Simulation summary

formula & space group & system & method & remark & static dielectric constant & observed \\
\hline
trigonal MgZn$_{3}$O$_{4}$ & P3m1 & (0001) biaxial strain, ε = +0.5% & DFT (PBE) & doubtful & 9.3 & - \\
WMoS2Se2 & Cm & +3.6% shear strain between [010] and [001] & PBE+D3(BJ) & - & 13.6 & - \\
tetragonal Ga$_{3}$PAs$_{2}$ & I$\bar{4}$m2 & - & DFT (PBE) & doubtful & 16.9 & - \\
CsRbO & F-43m & -1% biaxial strain in the (001) plane & DFT (PBEsol) & - & 12.3 & - \\
rhombohedral MgZnO$_{2}$ & R$\bar{3}$m & (0001) biaxial strain, ε = -1% & DFT (PBE) & - & 17.0 & - \\
InGa3N4 & Pm & +1% uniaxial strain along [010] & DFT (PBE) & doubtful & 13.1 & - \\
rhombohedral NaNbO$_{3}$ & R3m & - & DFT (PBE) & - & 53.6 & NaNbO3 (perovskite, Pbcm): static permittivity = 350 \\
cubic Ba$_{2}$ZrTiO$_{6}$ & Fm$\bar{3}$m & - & DFT (PBE) & doubtful & 273.9 & - \\
orthorhombic tridymite (SiO$_{2}$) & C222$_{1}$ & (001) biaxial strain, ε = +1.5% & DFT (PBEsol) & - & 3.9 & unstrained SiO2 (phase not stated): static permittivity = 3.9 \\
tetragonal ZrTiCo$_{2}$Sb$_{2}$ & P$\bar{4}$m2 & - & r2SCAN meta-GGA & doubtful & 28.7 & - \\
zinc-blende ScN & - & - & r2SCAN meta-GGA & - & 12.5 & ScN (Fm-3m): static permittivity = 29.5 (film, spectroscopic ellipsometry) \\
Sc2MgO4 & R3m & at 2.5 GPa & DFT (PBEsol) & - & 19.0 & - \\